First-principles data

Formula & Symmetry & System & Method & Cell volume per atom [Å³ per atom] & measured \\
\hline
As2ScB3N6 & P3m1 & - & PBE+D3(BJ) & 11.3 & - \\
rhombohedral perovskite BiAlO$_{3}$ & - & at 3 gigapascals & PBE & 11.2 & - \\
orthorhombic GeS & Pnma & - & LDA & 19.2 & volume = 20.54 Å³/atom (diffraction) \\
Cd$_{5}$Se$_{2}$Te$_{3}$ & No. 8 & - & Stillinger-Weber (force field) & 31.3 & - \\
ReRh & No. 123 & -1% [110] uniaxial strain & PBE & 14.3 & - \\
In$_{2}$SeS & No. 187 & -1.5% equibiaxial strain in (0001) & PBE+D3(BJ) & 27.4 & - \\
CuGeO2 & P4/nmm & - & r2SCAN & 14.0 & - \\
Sm$_{4}$Fe$_{5}$Ni$_{3}$ & No. 194 & - & PBE & 16.4 & - \\
BaPCl & No. 107 & - & PET-OMat-S (machine-learned potential) & 33.5 & - \\
Ga$_{3}$AlP$_{3}$As & No. 156 & - & PET-MAD-S 1.6 (machine-learned potential) & 20.9 & - \\
Zn$_{3}$GeSSe$_{2}$Te & No. 6 & - & PET-OMAD-S (machine-learned potential) & 23.0 & - \\
Ga4SbAs3 & P-43m & - & PBEsol & 24.1 & - \\